Simulation summary

1. Hf2Ni2AlAs (space group I-42d, #122), +2% uniaxial strain parallel to [001]: HSE06 mean transverse strain -0.498 %
2. C4H5IN2O (space group P-1, #2), (010) in-plane biaxial strain of -1.5%: r2SCAN+D3(BJ) hole mass (harmonic mean over directions) 3.159 m_e, energy relative to the unstrained cell 0.463 meV/atom, mean in-plane stress, positive in tension -0.434 GPa
3. Pd3AuZn (space group C2/c, #15): PET-OMat-S (machine-learned potential) volume 15.6 Å³/atom
4. C5Cl2BrI2N (space group P2_1/c, #14): rVV10 (remark: without LO-TO splitting) top optical phonon 1450 cm-1
5. MgInAlSe4 (space group I-4, #82): PBEsol mean electron mass 0.19 m_e
6. C2N2Te3 (space group Pnma, #62): mBJ mean electron mass 0.75 m_e
7. Sr4Zn3Si (space group Pmm2): PBEsol energy of formation -0.23 eV/atom
8. Li2MgSnTe4 (space group I-4, #82): BEEF-vdW calculated smallest direct gap 1.256 eV
9. PtNiAl2 (space group Fm-3m, #225): HSE03 volume 13.2 Å³/atom
10. orthorhombic iron tetraboride, +1% uniaxial strain parallel to [010]: PBEsol volume 7.1 Å³/atom; vs experimental value: unstrained FeB4 (Pnnm): volume = 7.28 Å³/atom (diffraction)
11. Sc3Sb2Te (space group P6_3/mmc, #194), uniaxial [1-100] strain of +2%, laterally clamped: PBEsol density of states within about 0.4 eV of the Fermi level 0.415 states/eV per atom, energy relative to the unstrained cell 3.147 meV/atom, uniaxial stress, positive in tension 2.121 GPa
12. BeCd6S7 (space group R3): PET-OMAD-S+D3(BJ) (machine-learned potential) energy of formation -0.72 eV/atom
13. VTi2Si2C5 (space group P3m1, #156), (11-20) in-plane biaxial strain of -1.5%: PBEsol lattice constant a 3.155 Å, lattice constant c 12.94 Å, density 3.859 g/cm³, mean distance to the nearest neighbour 1.910 Å, shortest distance from V to its first shell of neighbours 1.921 Å, longest distance from V to its first shell of neighbours 1.933 Å
14. C7H8N4S (space group P2_1, #4): DD-RSH-CAM calculated band gap 5.22 eV
15. TaAlW2Mo2 (space group I4/mmm, #139): HSEsol calculated band gap 0.00 eV
16. CoCu11 (space group C2/m, #12), (010) in-plane biaxial strain of +1.5%: PBEsol (remark: doubtful) energy relative to the unstrained cell 4.447 meV/atom
17. Pd4InSn2Sb (space group I4/mmm, #139): r2SCAN volume 20.7 Å³/atom
18. K2MnBr4 (space group I4/mmm, #139): r2SCAN (remark: not the ground state) bulk modulus 20 GPa
19. Fe2GaC (space group P-6m2, #187), (10-10) in-plane biaxial strain of -3%: SOGGA density of states within about 0.4 eV of the Fermi level 0.657 states/eV per atom, largest spin moment on one atom 1.202 μB
20. CuCo4Ni3 (space group C2/m, #12): PBEsol density of states within about 0.2 eV of the Fermi level 1.087 states/eV per atom, spin polarisation near the Fermi level -71.63 %, largest spin moment on one atom 1.602 μB
21. InSiS3 (space group P-31m), +2% uniaxial strain along [1-100]: MACE-MPA-0+D3(BJ) (machine-learned potential) energy relative to the unstrained cell 2.507 meV/atom, uniaxial stress, positive in tension 1.820 GPa
22. delafossite YCuO2 (space group R-3m), +1% biaxial strain in the (0001) plane: PBEsol energy relative to the unstrained cell 1.450 meV/atom, mean in-plane stress, positive in tension 1.917 GPa
23. spinel nickel germanate, uniaxial [110] strain of +3%, laterally clamped: HSE06 calculated band gap 3.71 eV
24. LiAgGa2Se4 (space group I-4, #82): MACE-MPA-0 (machine-learned potential) bulk modulus 38 GPa
25. Cr2PtPdNi2 (space group P4/mmm, #123): PET-OMat-S (machine-learned potential) (remark: not the ground state) energy of formation 0.04 eV/atom
26. Hf6Bi2As (space group P-62m, #189): PET-OMat-S (machine-learned potential) energy of formation -0.30 eV/atom
27. Sc8TeO3 (space group I4mm, #107): MACE-MPA-0 (machine-learned potential) (remark: without LO-TO splitting) top optical phonon 372 cm-1
28. K2AgRhCl6 (space group Fm-3m, #225): OFR2 energy of formation -1.27 eV/atom
29. TiPtTe4 (space group P2/m), at 6 GPa: OFR2 density of states within about 0.2 eV of the Fermi level 0.564 states/eV per atom
30. ordered InAs0.5P0.5 (space group P1, #1): PET-OMat-S (machine-learned potential) volume 28.0 Å³/atom
31. MoPt7 (space group P-6m2): optB86b-vdW volume 15.4 Å³/atom
32. ordered Zn0.375Hg0.625Se0.5Te0.5 (space group Cm, #8): HSE12 calculated band gap 0.43 eV